DFT results

According to SevenNet-l3i5 (machine-learned potential), TiRu3O8 (P2/m) (-3% biaxial strain in the (001) plane) has an energy relative to the unstrained cell of 11.50 meV/atom and a mean in-plane stress, positive in tension of -5.101 GPa.

At the PBE+D3(BJ) level, NbWMo2Se8 (Pmm2) (+3% biaxial strain in the (010) plane) (remark: doubtful) shows a density of states within about 0.4 eV of the Fermi level of 0.266 states/eV per atom.

According to GFN1-xTB (tight binding), GaInPAs (No. 160) has a lowest optical phonon at the zone centre (negative if imaginary) of 34.79 cm⁻¹.

According to PET-OMat-S (machine-learned potential), TiNiSi4 (R-3m) has an elastic constant C44 of 88.76 GPa.

At the PBE+D3(BJ) level, Hf₂ZrS₄Se₂ (No. 156) (under biaxial strain of -0.5% in the (0001) plane) shows a mean electron mass of 0.48 electron masses.

According to GLLB-SC, alpha-Al₂O₃ (-3.6% biaxial (0001) strain at constant perpendicular cell length) has a mean electron mass of 0.45 electron masses.

At the PBE level, Pb2FeTaO6 (P4/mmm) (remark: not the ground state) shows an energy of formation of -1.8 eV per atom.

According to LDA, a freestanding sheet of InTe (biaxial strain ε∥ = +1%) has a mean electron mass of 0.13 electron masses.

According to LDA, CsCl-type ZnLa (under biaxial strain of -1% in the (111) plane) has a lowest optical phonon at the zone centre (negative if imaginary) of 114.0 cm⁻¹.

At the r2SCAN level, GaAuMn₂ (No. 123) shows a density of states within about 0.4 eV of the Fermi level of 0.385 states/eV per atom and a largest spin moment on one atom of 3.936 μB.

At the PET-OMat-S+D3(BJ) (machine-learned potential) level, WS₂ (No. 194) (+3.6% biaxial (0001) strain at constant perpendicular cell length) (remark: without LO-TO splitting) shows a top optical phonon of 420 cm⁻¹. Experiment gives WS2 (P63/mmc) a highest zone-centre phonon of 438 cm⁻¹ (at 300 K, by infrared reflectance, on a pressed pellet).

According to PET-OMAD-S+D3(BJ) (machine-learned potential), WMoS4 (P-6m2) (+0.5% uniaxial strain along [0001]) (remark: without LO-TO splitting) has a top optical phonon of 468 cm⁻¹.

According to PBE, In₄BAl₃N₈ (No. 8) has a mean distance from the B site to its 4 nearest neighbours of 1.797 Å.

At the LDA level, FeMn2Sn (Fm-3m) shows a net moment of 2.0 μB per atom. Experimentally, FeMn2Sn (alloy, P63/mmc) has a saturation moment per atom of 1.045 μB (5 K, neutron powder diffraction).

According to LDA, AlGa₇Pt₄ (No. 38) (remark: doubtful: it includes the strain energy of another functional's geometry) has an energy of formation of -0.6 eV per atom.

At the PBEsol level, Al₂Ga₄N₃P₃ (No. 156) shows a volume of 15 Å³ per atom.

At the HSE06@PBE level, Ga2AlP3 (Cmc21) (+2.4% biaxial strain in the (100) plane, other dimensions held) shows a theoretical smallest direct gap of 2.319 eV.

According to PET-OMat-S (machine-learned potential), NiCoFe₂B₂ (No. 42) (+2.25% biaxial (001) strain at constant perpendicular cell length) has an energy relative to the unstrained cell of 13.82 meV/atom and a mean in-plane stress, positive in tension of 10.45 GPa.

According to PBE, O3-ScNaO₂ (uniaxial strain ∥ [0001]: -2.4%) has an energy relative to the unstrained cell of 3.751 meV/atom and a uniaxial stress, positive in tension of -3.906 GPa.

According to r2SCAN, NbWMo (P3m1) (at 2 GPa) has a change in volume of -0.766 %.

At the PBE level, SnSi3O8 (Immm) (+3% biaxial strain in the (010) plane) shows an energy relative to the unstrained cell of 28.31 meV/atom and a mean in-plane stress, positive in tension of 15.57 GPa.

According to PBE, Ge₃Pb₅O₈ (No. 44) has a mean electron mass of 0.35 electron masses.

At the BLYP level, NaHMn₂O₅ (No. 8) (remark: not the ground state) shows a net moment of 0.7 μB per atom.

At the PET-MAD-S 1.6 (machine-learned potential) level, CaZn₂PBi (No. 47) shows a lowest optical phonon at the zone centre (negative if imaginary) of 45.44 cm⁻¹.

At the PBE level, SnAl2 (P-3m1) shows a theoretical band gap of 0.0 eV.

According to SevenNet-0 (machine-learned potential), rutile (TiO₂) has an energy relative to the P3121 structure of -11.38 meV/atom.

According to MACE-MPA-0 (machine-learned potential), SiO2 (Ama2) (-2% biaxial strain in the (100) plane) has a volume of 15 Å³ per atom. When unstrained SiO2 (P3121) is measured, the volume is 12.56 Å³/atom (diffraction).

At the MACE-MPA-0 (machine-learned potential) level, ThSi (No. 194) (starting from the NiAs-type structure) shows a volume of 28 Å³ per atom. In experiments on ThSi (Pnma), the volume is 24.08 Å³/atom (diffraction).

At the LDA level, a freestanding sheet of WSeTe (uniaxially strained by +1.5% along a shortest lattice vector) shows a theoretical smallest direct gap of 1.466 eV.

According to r2SCAN, Ni₄GeSi (No. 187) has a density of states within about 0.2 eV of the Fermi level of 0.567 states/eV per atom.

According to PBE, AgCaAs (No. 189) (under biaxial strain of +1.6% in the (0001) plane) has a lattice constant a of 7.372 Å, a lattice constant c of 4.261 Å, a density of 5.537 g/cm³, a mean distance to the nearest neighbour of 2.880 Å, a shortest distance from Ag to its first shell of neighbours of 2.802 Å and a longest distance from Ag to its first shell of neighbours of 3.396 Å. Measurements on unstrained AgCaAs (P-62m) find a = 7.204, c = 4.27 Å (diffraction).

At the SevenNet-0 (machine-learned potential) level, C15 Mo₂Hf (uniaxial strain ∥ [110]: +0.5%) shows a volume of 18 Å³ per atom. As measured, unstrained Mo2Hf (Fd-3m) has a volume of 17.93 Å³/atom (diffraction).